Simulation summary

We ran LDA on tetragonal Cs₂SiCl₅Br (I4mm) and found that its direction-averaged hole mass mh (harmonic mean) is 1.524 mₑ. We ran rev-vdW-DF2 on monoclinic TlSeS (P2₁/c) (at 1.5 GPa) and found that its length of lattice vector a is 5.114 Å, its lattice parameter b is 8.897 Å, its lattice parameter c is 7.046 Å, its mass density is 6.656 g cm⁻³, its avg. NN distance rNN is 2.512 Å and its shortest bond length from S to its first coordination sphere is 2.542 Å. When ZnSe (P42/mnm) is calculated with DD-RSH-CAM, the theoretical direct band gap is 2.939 eV. In experiments on ZnSe (F-43m), the band gap is 2.82 eV. When trigonal Al₃Co₂ (P3̄m1) is calculated with SevenNet-0 (machine-learned potential), the atomic volume is 13.5 Å³/atom. When Hf2TiN (Cmmm) is calculated with HSE12s, the atomic volume is 16.4 Å³/atom. We ran MACE-MPA-0 (machine-learned potential) on Fe3Cu5 (P2/m) (at 8 GPa) and found that its atomic volume is 11.5 Å³/atom. When AlBNP (C2/m) (at 10 GPa) is calculated with vdW-DF2, the direction-averaged hole mass mh (harmonic mean) is 0.738 mₑ. We ran r²SCAN on tetragonal IrRbCsCl₄Br₂ (I4̄m2) and found that its length of lattice vector a is 7.443 Å, its lattice parameter c is 9.815 Å, its mass density is 4.350 g cm⁻³, its avg. NN distance rNN is 2.653 Å, its shortest bond length from Br to its first coordination sphere is 2.469 Å and its maximum first-shell bond length around bromine is 2.469 Å. When scheelite-type TcKO₄ (+0.8% (001) biaxial strain) is calculated with GGA-PBEsol, the (001) out-of-plane strain is -0.697 %. We ran N12 on tetragonal Co₄VHf₃ (P4/mmm) and found that its DOS within ~0.2 eV of EF is 1.094 states/eV per atom, its spin polarisation in the vicinity of the Fermi level is 10.59 %, its highest spin moment of any atom is 0.970 μB, its magnetocrystalline anisotropy energy density (positive for an easy axis) is -0.695 MJ/m³ and its element-resolved orbital moment for the most magnetic element is 0.051 μB. We ran GGA-PBEsol on monoclinic C₂₄H₁₄N₂O₂Se₂ (P2₁/c) (remark: doubtful: it includes the strain energy of another functional's geometry) and found that its formation energy per atom is -0.02 eV atom⁻¹. We ran GGA-PBEsol on tetragonal Al₃Ni₂Co₃Ti₂ (P4mm) and found that its atomic volume is 12.0 Å³/atom.